Calculated properties

Task: estimate the PBEsol result for Ta6AgSn (space group Pm-3, #200).
Answer: volume per atom 17.8 Å^3/atom

Task: estimate the PBEsol result for CoAl2 (space group I4/mmm).
Answer: formation enthalpy -0.44 eV/atom

Task: estimate the r2SCAN result for Sc2As (space group P4/nmm, #129) (remark: without LO-TO splitting).
Answer: ω_max(Γ) 303 cm-1

Task: estimate the B1WC result for CdHg2Zn2Te5 (space group R3m, #160).
Answer: theoretical E_g (direct) 0.739 eV

Task: estimate the r2SCAN result for Cd3HgTl4Cl4 (space group I-42m).
Answer: lattice constant a 6.165 angstrom, unit cell dimension c 18.75 angstrom, calculated density 6.976 g cm⁻³, nearest-neighbor distance averaged over all atoms 3.030 angstrom, shortest Hg–X distance (X in the first shell) 3.083 angstrom and distance from Hg to its farthest first-shell neighbor 3.083 angstrom

Task: estimate the vdW-DF2 result for Ag2CdGeSe4 (space group I-42m, #121) (cell parameters taken from Ag2CdSnSe4).
Answer: theoretical energy band gap 0.00 eV

Task: estimate the PET-OMat-S (machine-learned potential) result for KRb3BeP2 (space group R3m, #160).
Answer: B_0 15 GPa

Q: What does HSE06 give for trigonal dititanium carbide (space group R-3m, #166) (remark: doubtful: it includes the strain energy of another functional's geometry)?
A: The formation enthalpy is -0.77 eV/atom.

Q: What does LAK give for rock-salt BaTe (space group Fm-3m) (remark: without LO-TO splitting)?
A: The ω_max(Γ) is 90 cm-1.

Q: What does GAM give for RbAgTe (space group P6_3/mmc, #194)?
A: The B_0 is 19 GPa.

Q: What does SCAN give for Sc3CoAl3SiGe (space group P-6, #174) (remark: doubtful: it includes the strain energy of another functional's geometry)?
A: The formation enthalpy is -0.78 eV/atom.

Q: What does r2SCAN+D3(BJ) give for Ti3S3Se2Te (space group R3) (at 1.5 GPa)?
A: The lattice constant a is 6.021 angstrom, the unit cell dimension c is 17.75 angstrom, the calculated density is 4.696 g cm⁻³, the nearest-neighbor distance averaged over all atoms is 2.465 angstrom, the shortest Se–X distance (X in the first shell) is 2.556 angstrom and the distance from Se to its farthest first-shell neighbor is 2.556 angstrom.

Task: estimate the HSE06 result for Ge2BiSbSe5 (space group Cm, #8) (+1% axial strain in the [100] direction).
Answer: theoretical E_g (direct) 0.596 eV, E_strained − E_unstrained 0.371 meV atom⁻¹ and σ (uniaxial, tension positive) 0.476 GPa

Q: What does PBEsol give for La4P3Se (space group I4/mmm)?
A: The B_0 is 80 GPa.

Task: estimate the MACE-MPA-0 (machine-learned potential) result for Ca4ZnO5 (space group I4, #79).
Answer: formation enthalpy -2.73 eV/atom

Task: estimate the r2SCAN result for MnFe2Pt3 (space group P4/mmm, #123) (remark: not the ground state; without LO-TO splitting).
Answer: ω_max(Γ) 224 cm-1

Task: estimate the MS2 result for K2PtCl4 (potassium tetrachloroplatinate(II)) (space group P4/mmm, #123) (remark: doubtful: it includes the strain energy of another functional's geometry).
Answer: formation enthalpy -1.41 eV/atom
When K2PtCl4 (P4/mmm) is measured, the formation enthalpy is -1054.4 kJ/mol (298 K).

Task: estimate the r2SCAN result for In5GaAsP3Sb2 (space group P1, #1).
Answer: highest phonon frequency at q = 0 for the cell used in the calculation 318.3 cm-1 and alloy formation enthalpy from the C222 parent compounds In5GaP4Sb2 and In5GaAs4Sb2 1.234 meV atom⁻¹

Q: What does PBEsol give for GeSiC2 (space group R3m, #160) (-1% axial strain in the [0001] direction) (remark: without LO-TO splitting)?
A: The ω_max(Γ) is 942 cm-1.

Q: What does HSE06 give for Ni2AuAl (space group P4/mmm, #123)?
A: The Θ_D (elastic) is 402.4 K.

Task: estimate the PET-OMat-S (machine-learned potential) result for KRb2TlCl6 (space group R-3, #148).
Answer: lowest zone-center optical phonon frequency (negative if imaginary) 34.95 cm-1

Q: What does TM give for Mg3NSb (space group Pm-3m, #221) (at 5 gigapascals)?
A: The theoretical energy band gap is 0.86 eV.
In experiments on Mg3NSb (Pm-3m), the smallest direct gap is 1.3 eV (film, 295 K, optical absorption onset).

Task: estimate the MACE-MPA-0 (machine-learned potential) result for Y2Mn2CoNiGe4 (space group C222).
Answer: formation enthalpy -0.57 eV/atom

Q: What does LDA give for LuAuSSe (space group R-3m)?
A: The formation enthalpy is -1.07 eV/atom.

Task: estimate the RS-DDH+SOC result for LaAgMo2O8 (space group I-4) (at 15 GPa).
Answer: theoretical E_g (direct) 3.548 eV

Q: What does sX-LDA give for Al2ZrO5 (space group Cmcm) (-0.5% biaxial strain in the (001) plane)?
A: The theoretical energy band gap is 6.33 eV.

Q: What does r2SCAN give for Ag2PbBr4 (space group C2/m, #12) (remark: doubtful: it relaxed to a cell whose proportions differ from the given one's by over 8%)?
A: The isotropic aggregate V_S is 1.006 km/s and the Θ_D (elastic) is 107.0 K.

Task: estimate the vdW-DF3-opt1 result for AuMgBi (space group F-43m, #216) (at 3 gigapascals).
Answer: DOS near E_F (about ±0.2 eV) 0.235 states/eV per atom and mean magnitude of the group velocity on the Fermi surface 8.713 10⁵ m/s

Task: estimate the SG4 result for HfGaAl2 (space group P4/mmm, #123).
Answer: lowest zone-center optical phonon frequency (negative if imaginary) 124.4 cm-1

Task: estimate the PBEsol result for Mg3ZnSe4 (space group I-42m, #121).
Answer: lowest zone-center optical phonon frequency (negative if imaginary) 72.10 cm-1, average high-frequency dielectric constant 5.298, mean long-wavelength refractive index 2.302 and refractive index difference n_e − n_o 0.001

Q: What does vdW-DF-cx give for Ta4GaSi (space group I422, #97)?
A: The DOS near E_F (about ±0.2 eV) is 0.554 states/eV per atom.

Q: What does GAM give for AgHg2InSe2S2 (space group Cm, #8)?
A: The volume per atom is 29.6 Å^3/atom.